{"compound": "CuPt", "space_group": "P4/nmm", "method": "r2SCAN", "mean density of states in a window of roughly ±0.2 eV centred on EF [states/eV per atom]": 0.728, "mean Fermi velocity ⟨vF⟩ [10⁵ m/s]": 4.610}
{"compound": "Ag2H6As2IBr", "space_group": "Pm", "method": "r2SCAN+D4", "CBM effective mass [m₀]": 0.34}
{"compound": "Ga₆P₃Sb₂As", "space_group": "Cm", "method": "LDA", "formation enthalpy [eV atom⁻¹]": -0.27}
{"compound": "Hg₃Pt₂Sr", "space_group": "P6/mmm", "system": "shear strain of +1.12% between the [0001] and [112̄0] directions", "method": "r2SCAN", "mean density of states in a window of roughly ±0.2 eV centred on EF [states/eV per atom]": 0.381, "strain energy [meV per atom]": 0.311, "shearing stress (τ) [GPa]": 0.376}
{"compound": "Rh₂TiSc₃", "space_group": "P4mm", "method": "PBEsol", "elastic stiffness coefficient c33 [GPa]": 103.7, "elastic stiffness coefficient c44 [GPa]": 40.23, "νH": 0.360, "isotropic aggregate VP [km s⁻¹]": 4.781, "polycrystalline transverse sound velocity [km s⁻¹]": 2.236, "Debye temperature derived from elastic moduli [K]": 286.8}
{"compound": "In₂AlPd₉", "space_group": "Immm", "system": "(001) biaxial strain, ε = +2.4%", "method": "r2SCAN+SOC", "mean density of states in a window of roughly ±0.4 eV centred on EF [states/eV per atom]": 0.489}
{"compound": "Zn₂CaGeSi", "space_group": "I4̄m2", "method": "PBEsol", "average volume per atom [A^3/atom]": 18.3}
{"compound": "KLiWO4", "space_group": "I-4", "method": "PBEsol", "calculated E_gap [eV]": 5.13}
{"compound": "hexagonal ZrO", "system": "-0.8% strain applied along the [11̄00] axis", "method": "HSE06", "average volume per atom [A^3/atom]": 12.6, "experiment": "unstrained ZrO (Fm-3m): volume 12.33 Å³/atom (diffraction)"}
{"compound": "GaSc₃N", "space_group": "Pm3̄m", "method": "rev-vdW-DF2", "average volume per atom [A^3/atom]": 16.6}
{"compound": "TiHf₂C₃", "space_group": "I4/mmm", "method": "PET-OMAD-S (machine-learned potential)", "remark": "without LO-TO splitting", "ω_max(Γ) [cm^-1]": 705}
{"compound": "Bi₂RbCsS₄", "space_group": "C2", "system": "shear strain of +2.4% between the [100] and [010] directions", "method": "PET-OMat-S (machine-learned potential)", "remark": "without LO-TO splitting", "ω_max(Γ) [cm^-1]": 298}
{"compound": "HgCdMg₂Te₄", "space_group": "P3m1", "system": "(0001) biaxial strain, ε = -1%", "method": "r2SCAN", "lowest zone-center optical phonon frequency (negative if imaginary) [cm^-1]": 20.92}
{"compound": "InScY₂N₄", "space_group": "Pmm2", "method": "PBE0-1/3", "calculated smallest valence-to-conduction band gap at the same k-point [eV]": 3.233}
{"compound": "La₄Se₃O₄", "space_group": "Amm2", "system": "(010) biaxial strain, ε = -2.4%", "method": "PBEsol", "lowest zone-center optical phonon frequency (negative if imaginary) [cm^-1]": 25.20}
{"compound": "CdGa4Bi4Te", "space_group": "R3m", "method": "PBEsol", "average volume per atom [A^3/atom]": 32.2}
{"compound": "Ta4AlGe", "space_group": "I422", "method": "vdW-DF2", "remark": "without LO-TO splitting", "ω_max(Γ) [cm^-1]": 384}
{"compound": "ordered Sn₀.₁₂₅Si₀.₈₇₅", "space_group": "I4̄2m", "system": "(001) biaxial strain, ε = -3%", "method": "r2SCAN", "calculated smallest valence-to-conduction band gap at the same k-point [eV]": 0.904}
{"compound": "Sn₃Rh₃Zr₃Li₂Na", "space_group": "Imm2", "system": "at p = 3 GPa", "method": "HSE06", "lowest zone-center optical phonon frequency (negative if imaginary) [cm^-1]": 105.6}
{"compound": "YNaSe₂", "space_group": "P3̄m1", "method": "PBEsol", "average volume per atom [A^3/atom]": 25.4}
{"compound": "rock-salt LaO", "space_group": "Fm-3m", "system": "+3% biaxial strain in the (001) plane, other dimensions held", "method": "r2SCAN", "in-plane ρλ product [10⁻¹⁶ Ω m²]": 9.215, "out-of-plane (c-axis) ρλ product [10⁻¹⁶ Ω m²]": 8.861, "strain energy [meV per atom]": 28.36, "mean biaxial stress (tension positive) [GPa]": 8.132}
{"compound": "Al₂GaAsN₂", "space_group": "P3m1", "method": "PBEsol", "formation enthalpy [eV atom⁻¹]": -0.66}
{"compound": "Zr4Si2CN", "space_group": "P-3m1", "method": "PET-OMat-S (machine-learned potential)", "compression modulus [GPa]": 148}
{"compound": "Ga₂La", "space_group": "P6/mmm", "method": "HSE06", "remark": "doubtful: it includes the strain energy of another functional's geometry", "formation enthalpy [eV atom⁻¹]": -0.82, "experiment": "formation enthalpy -208 kJ/mol (give or take 0.025, by direct synthesis calorimetry)"}